At the r²SCAN level, Ag3 Au5 Sn8 (No. 164) shows a density of states within about 0.4 eV of the Fermi level of 0.337 states/eV per atom.
According to PBEsol, Ga4 Mn1 (No. 229) has a density of states within about 0.4 eV of the Fermi level of 0.353 states/eV per atom and a largest spin moment on one atom of 1.054 μB. As measured, it has an ordered moment of 0.8 μB (for Mn, at 1.5 K, by neutron powder diffraction, on a polycrystal).